Calculated properties

Within r2SCAN meta-GGA, tetragonal Mg2AgAlSe4 [I-42m, #121] (+1.6% biaxial strain parallel to (001)) is found to have a lattice constant a of 6.092 Å, a unit cell dimension c of 11.06 Å, a D_calc of 4.039 g cm⁻³, a mean nearest-neighbour distance of 2.481 Å, a minimum first-shell distance around Al of 2.398 Å and a longest center-to-vertex distance in the Al coordination polyhedron of 2.398 Å. monoclinic HfMo2O8 [C2/c, #15] (-2% biaxial strain parallel to (001)) was studied in HSE06 hybrid DFT, where its lattice constant a equals 11.11 Å, its lattice parameter b equals 7.854 Å, its unit cell dimension c equals 7.461 Å, its D_calc equals 5.928 g cm⁻³, its mean nearest-neighbour distance equals 1.812 Å and its minimum first-shell distance around Hf equals 2.084 Å. Experimentally, HfMo2O8 (C2/c) has a = 11.414, b = 7.91, c = 7.439 Å (powder X-ray diffraction, on the paper's own axes). wurtzite AlSb (-1.5% biaxial strain parallel to (0001)) was studied in r2SCAN meta-GGA, where its lattice constant a equals 4.294 Å, its unit cell dimension c equals 7.233 Å, its D_calc equals 4.278 g cm⁻³, its mean nearest-neighbour distance equals 2.650 Å, its minimum first-shell distance around Al equals 2.650 Å and its longest center-to-vertex distance in the Al coordination polyhedron equals 2.680 Å. When unstrained AlSb (F-43m) is measured, the density is 4.26 g/cm³ (300 K). Within r2SCAN+rVV10, hexagonal PbZnSSe [P6_3mc, #186] (at p = 1 GPa) is found to have a lattice constant a of 3.884 Å, a unit cell dimension c of 15.08 Å, a D_calc of 6.466 g cm⁻³, a mean nearest-neighbour distance of 2.496 Å, a minimum first-shell distance around S of 2.348 Å and a longest center-to-vertex distance in the S coordination polyhedron of 2.348 Å. Within r2SCAN meta-GGA, monoclinic PdPtAuCu2 [Cm, #8] (at p = 2.5 GPa) is found to have a lattice constant a of 8.310 Å, a lattice parameter b of 3.912 Å, a unit cell dimension c of 5.808 Å, a D_calc of 14.77 g cm⁻³, a mean nearest-neighbour distance of 2.614 Å and a minimum first-shell distance around Pt of 2.609 Å. Within r2SCAN meta-GGA, V5Cu [Cmmm] is found to have a lattice constant a of 4.282 Å, a lattice parameter b of 12.02 Å, a unit cell dimension c of 3.023 Å, a D_calc of 6.794 g cm⁻³ and a mean nearest-neighbour distance of 2.492 Å. rhombohedral CaIn2TiO6 [R3, #146] was studied in r2SCAN meta-GGA, where its lattice constant a equals 5.448 Å, its unit cell dimension c equals 14.53 Å, its D_calc equals 5.517 g cm⁻³, its mean nearest-neighbour distance equals 2.040 Å, its minimum first-shell distance around O equals 1.939 Å and its longest center-to-vertex distance in the O coordination polyhedron equals 2.236 Å. tetragonal MgZnS2 [I-42d, #122] (ε_[110] = +1%, uniaxial) was studied in HSE06 hybrid DFT, where its lattice constant a equals 5.582 Å, its unit cell dimension c equals 10.98 Å, its D_calc equals 2.986 g cm⁻³, its mean nearest-neighbour distance equals 2.381 Å, its minimum first-shell distance around S equals 2.359 Å and its longest center-to-vertex distance in the S coordination polyhedron equals 2.451 Å. orthorhombic TaW3Mo2 [Cmm2, #35] was studied in r2SCAN meta-GGA, where its lattice constant a equals 3.179 Å, its lattice parameter b equals 4.514 Å, its unit cell dimension c equals 13.46 Å, its D_calc equals 15.89 g cm⁻³ and its mean nearest-neighbour distance equals 2.727 Å. orthorhombic Hg2ZnSeTe2 [Imm2, #44] (at p = 4.5 GPa) was studied in r2SCAN meta-GGA, where its lattice constant a equals 4.302 Å, its lattice parameter b equals 4.338 Å, its unit cell dimension c equals 18.38 Å, its D_calc equals 7.756 g cm⁻³, its mean nearest-neighbour distance equals 2.604 Å and its minimum first-shell distance around Se equals 2.459 Å. Within r2SCAN meta-GGA, monoclinic La3CuO6 [P2/m, #10] is found to have a lattice constant a of 3.983 Å, a lattice parameter b of 5.605 Å, a unit cell dimension c of 6.849 Å, a D_calc of 6.439 g cm⁻³, a mean nearest-neighbour distance of 2.100 Å and an interaxial angle β in the conventional cell of 103.6 deg. Within r2SCAN meta-GGA, scrutinyite (PbO2) (ε_[100] = +1%, uniaxial) is found to have a lattice constant a of 5.096 Å, a lattice parameter b of 5.919 Å, a unit cell dimension c of 5.457 Å, a D_calc of 9.653 g cm⁻³, a mean nearest-neighbour distance of 2.138 Å and a minimum first-shell distance around O of 2.138 Å. In the lab, PbO2 (Pbcn) shows a = 4.947, b = 5.951, c = 5.497 Å (diffraction, on the paper's own axes). In the lab, unstrained PbO2 (α (columbite), Pbcn) shows a density of 9.8 g/cm³ (X-ray). monoclinic In4AlGaP2As4 [Cm, #8] (-0.75% biaxial strain parallel to (001)) was studied in HSE06 hybrid DFT, where its lattice constant a equals 21.54 Å, its lattice parameter b equals 4.138 Å, its unit cell dimension c equals 7.240 Å, its D_calc equals 5.002 g cm⁻³, its mean nearest-neighbour distance equals 2.502 Å and its minimum first-shell distance around As equals 2.438 Å. rhombohedral Mg7S2Se3Te2 [R3m, #160] was studied in DFT (PBEsol), where its lattice constant a equals 4.231 Å, its unit cell dimension c equals 72.98 Å, its D_calc equals 3.197 g cm⁻³, its mean nearest-neighbour distance equals 2.550 Å, its minimum first-shell distance around Mg equals 2.443 Å and its longest center-to-vertex distance in the Mg coordination polyhedron equals 2.778 Å. Within r2SCAN meta-GGA, rhombohedral BaBi2ZrO6 [R-3, #148] (at p = 4.5 GPa) is found to have a lattice constant a of 6.322 Å, a unit cell dimension c of 14.31 Å, a D_calc of 7.468 g cm⁻³, a mean nearest-neighbour distance of 2.187 Å, a minimum first-shell distance around O of 2.096 Å and a longest center-to-vertex distance in the O coordination polyhedron of 2.096 Å. Within HSE06 hybrid DFT, monoclinic Cd6Te5Se [Cm, #8] (+2.25% biaxial strain parallel to (010)) is found to have a lattice constant a of 23.19 Å, a lattice parameter b of 4.501 Å, a unit cell dimension c of 8.123 Å, a D_calc of 5.488 g cm⁻³, a mean nearest-neighbour distance of 2.804 Å and a minimum first-shell distance around Se of 2.714 Å.